DFT results

When CuGaI4 (I-4) at ambient pressure is measured, the volume is 35.91 Å³/atom (diffraction). With DFT-PBEsol, we obtain for CuGaI4 in I-4, tetragonal (under 1 GPa) a mean atomic volume of 33 Å3/atom. With DFT-PBEsol, we obtain for F6VZn in R-3m, rhombohedral a mean atomic volume of 11 Å3/atom. With PET-OMat-S (machine-learned potential), we obtain for CdF6InW in P312, trigonal (remark: doubtful: it relaxed to a cell whose proportions differ from the given one's by over 8%) a mean atomic volume of 25 Å3/atom. Calculations on Ge3NiSe2Te2 in Cm, monoclinic with DFT-PBEsol yield a mean atomic volume of 21 Å3/atom. With r2SCAN+D3(BJ), we obtain for Cl2FOP in P2_1/c, monoclinic a mean atomic volume of 21 Å3/atom. Calculations on GaO3Sb in R3m, rhombohedral (under 1.5 GPa) with r2SCAN+D3(BJ)-ATM+SOC yield a mean atomic volume of 12 Å3/atom. Calculations on AlFeGaRh3 in I4/mmm, tetragonal with DFT (r2SCAN) yield a mean atomic volume of 13 Å3/atom. With r2SCAN+rVV10, we obtain for MnPtSe4 in P-1, triclinic a mean atomic volume of 21 Å3/atom. With DFT (r2SCAN), we obtain for AlO6PbSrTa in F-43m, cubic a mean atomic volume of 12 Å3/atom. Calculations on TiP-type CMo (under 8 GPa) with hybrid DFT (HSE06) yield a mean atomic volume of 10 Å3/atom. With DFT-PBEsol, we obtain for HfInTiZn in P4mm, tetragonal (+1.2% (001) biaxial strain) a mean atomic volume of 18 Å3/atom. With DFT-PBEsol, we obtain for Al2S4Sr in I422, tetragonal a mean atomic volume of 23 Å3/atom. As measured, Au3Zn (Cmce) has a volume of 16.26 Å³/atom (diffraction). With r2SCAN+rVV10, we obtain for Au3Zn in P6_3/mmc, hexagonal a mean atomic volume of 16 Å3/atom. With DFT (r2SCAN), we obtain for Pb5S4Se in C2/m a mean atomic volume of 27 Å3/atom. Calculations on AsCaH in P2_1/m, monoclinic with rSCAN yield a mean atomic volume of 19 Å3/atom. With DFT (LDA), we obtain for AgBaGaZn2 in Imm2, orthorhombic a mean atomic volume of 21 Å3/atom.